Sr<sub>2</sub>CrOsO<sub>6</sub> [R-3, No. 148] was studied in r2SCAN+U, where its density equals 7.16 g cm⁻³. Na<sub>5</sub>Au<sub>12</sub> [I-4m2, No. 119] was studied in r²SCAN, where its theoretical energy gap equals 0.00 eV. Within r²SCAN, BaNiGe [Pnma, No. 62] is found to have a V/N of 25.2 Å^3/atom. Measurements on it find a volume of 25.03 Å³/atom (293 K, diffraction). Within r2SCAN+U, RbV<sub>3</sub>O<sub>6</sub> [P2<sub>1</sub>/m, No. 11] is found to have a V/N of 15.1 Å^3/atom. BiSb(BO3)2 [P21] was studied in HSE, where its theoretical smallest direct gap equals 5.31 eV, its theoretical E<sub>g</sub>^SOC equals 4.79 eV, its density equals 2.97 g cm⁻³ and its energy relative to the most stable decomposition products equals 41 meV per atom. TeClF<sub>5</sub> [Cc, No. 9] was studied in r2SCAN+D4, where its formation enthalpy equals -1.93 eV atom⁻¹. Within HSE, Ag<sub>2</sub>TiBr<sub>6</sub> [P-31m, No. 162] is found to have a theoretical smallest direct gap of 1.82 eV. layered Li<sub>2</sub>MnO<sub>3</sub> was studied in r²SCAN, where its K<sub>0</sub> equals 127 GPa.